* C3Ge4Si(11-20) slab (P3m1), d_slab = 6.7 Å: PW91 work function 4.54 eV
* 1T-HfSe2, ultrathin sheet, 2L: PBE+rVV10L electron affinity 5.07 eV
* Cd2SSe2Zn(100) slab (I-4m2), d_slab = 8.4 Å: DFT (LDA) ionization energy 5.81 eV
* CTa (F-43m): DFT (LDA) volume 13.5 Å³/atom; vs observed: CTa (Fm-3m): volume 11.04 Å³/atom (diffraction)
* ordered In0.5Ga0.5Se (Cm), ultrathin sheet, 1-layer slab: DFT (LDA) electron affinity 4.32 eV
* CsGaS2-mC16(001) slab, d_slab = 16.6 Å: DFT-PBE ionization energy 5.25 eV
* F4FeMg(100) slab (Cmmm), d_slab = 13.3 Å: DFT-PBEsol surface energy 0.51 J/m2
* Cs2FI(11-20) slab (R-3m), d_slab = 7.2 Å: DFT-PBE electron affinity 1.68 eV